When Sb2Te3 (layered quintuple-layer structure, R-3m) is measured, the band gap is 0.2 eV (scanning tunneling spectroscopy). When Sb2Te3 (Pnma, #62) is calculated with G0W0 for the filled bands (from r2SCAN, with r2SCAN's spin-orbit coupling), the calculated band gap by G0W0 is 0.50 eV, the width of the top group of valence bands by G0W0 is 5.22 eV and the calculated excess of G0W0's gap over the width of the top valence bands is -4.71 eV.

When calcite-type AlBO3 (R-3c) is calculated with G0W0@r2SCAN, the calculated band gap by G0W0 is 9.44 eV.